DFT results

compound	space group	case	method	formation energy [eV/atom]	observed
tetragonal Ca1 N2 Si1	I-42d	nonmagnetic calculation	DFT-r2SCAN	-1.43	-
Hf36GaSi17C18	P-6m2	no spin	DFT-r2SCAN	-0.85	-
rhombohedral C1 Hf2	R-3m	-	DFT-r2SCAN	-0.74	-
rhombohedral Hf3 N8 Sc5	R-3m	-	DFT-PBEsol	-2.08	-
Mg36O	P3m1	no spin	DFT-r2SCAN	-0.12	-
orthorhombic Al2 B2 Co1 Mn2	Cmmm	-	DFT-r2SCAN	-0.44	-
monoclinic Bi2 O12 S3	C2/c	-	DFT-r2SCAN	-1.47	Bi2 O12 S3 (phase not stated): formation enthalpy -2544.3 kJ/mol (298 K)
rhombohedral F6 Mn1 Re1	R-3	-	r2SCAN+rVV10	-2.57	-
IrBe4Cd3Sn8P16	I-4	-	DFT-r2SCAN	-0.18	-
Co8Ir	I4/mmm	-	DFT-r2SCAN	0.01	-
rhombohedral ordered Bi2Te2.5S0.5	R-3m	-	rev-vdW-DF2	-0.26	-
tetragonal Fe2 Ga3	I4/mmm	-	DFT-r2SCAN	0.05	-
rhombohedral In1 Sn1 Te1	R-3m	-	r2SCAN+rVV10	-0.28	-
monoclinic Hf5 Te1	C2/m	nonmagnetic calculation	DFT-r2SCAN	-0.15	-
trigonal K1 Nb1 O6 Te1	P-31c	-	DFT-r2SCAN	-1.98	-
rocksalt TiC	-	-	r2SCAN+rVV10	-1.01	formation enthalpy -184.5 kJ/mol (298.15 K)
monoclinic Te3 Th1 Tl2	C2/m	-	DFT-r2SCAN	-0.97	-
trigonal Hg1 O6 Sb2	P-31m	-	DFT-r2SCAN	-1.27	-
tetragonal Al2 Ba1 Te4	P4/nbm	-	DFT-r2SCAN	-1.08	-
hexagonal As1 Cu1 Pb1	P-6m2	-	DFT-r2SCAN	-0.04	-
monoclinic Au5 Mn2	C2/m	-	DFT-r2SCAN	-0.26	-
orthorhombic Mo1 N1 O1 Y1	Pnma	nonmagnetic calculation	DFT-r2SCAN	-1.92	-
hexagonal MoTe2	-	-	r2SCAN+rVV10	-0.31	MoTe2 (P21/m): formation enthalpy -84 kJ/mol, or -0.2902 eV/atom (powder, 298.15 K, quoted from O'Hare and Hope)
chalcopyrite CaGeN2	-	-	r2SCAN+rVV10	-0.87	-
rhombohedral Ca1 Ge1 Se2	R-3m	-	r2SCAN+rVV10	-1.18	-
monoclinic B2 Ni5 Zr1	P21/m	-	DFT-r2SCAN	-0.38	-
orthorhombic Rb2 S4 Zn3	Ibam	-	DFT-r2SCAN	-1.16	-
inverse spinel Zn2SnO4	Imma	-	r2SCAN+rVV10	-1.77	-
BaPtAs2	Cmcm	-	DFT-r2SCAN	-0.97	-
monoclinic ordered K1.5Na0.5Se	P21/m	-	r2SCAN+rVV10	-1.30	-
Pd5GaAs	P4/mmm	-	DFT-r2SCAN	-0.50	-
tetragonal Ca2 Eu2 Mg2 N1	I41/amd	-	r2SCAN+rVV10	-0.44	-